| Formula | Space group | Case | Method | Calculated E_gap [eV] | experiment |
|---|---|---|---|---|---|
| TaVPd2Al2 | P-4m2 | - | GGA-PBEsol | 0.00 | - |
| ordered In₀.₈Ga₀.₂As | No. 82 | - | HSE | 0.53 | In0.8Ga0.2As (alloy, zinc blende, F-43m): band gap = 0.51 eV (film, 300 K, photoluminescence) |
| Ta8Al | I4/mmm | -0.5% biaxial strain in the (001) plane | r²SCAN | 0.00 | - |
| MgLaCu2 | Fm-3m | +1.2% biaxial strain in the (111) plane | r2SCAN+SOC | 0.00 | - |
| orthorhombic SiS₂ | - | +5.4% shear strain between [100] and [010] | HSE06+D3(BJ) | 3.85 | - |
| Ag₅CdHf₆ | No. 35 | - | HSE | 0.00 | - |
| NiMg | No. 123 | - | HSE03 | 0.00 | - |
| Zn₂RuTi₃ | No. 123 | - | HSE | 0.00 | - |
| C₃IN | No. 11 | - | DD-r2SCANH | 5.56 | - |
| Zr3Ti3MgSe2 | P-62m | - | HSE | 0.00 | - |
| ZnBeS₂ | No. 115 | - | GW (G0W0 from PBE) | 4.27 | - |
| ReBa₂H₇ | No. 8 | -0.8% biaxial strain in the (001) plane | HSE | 2.43 | - |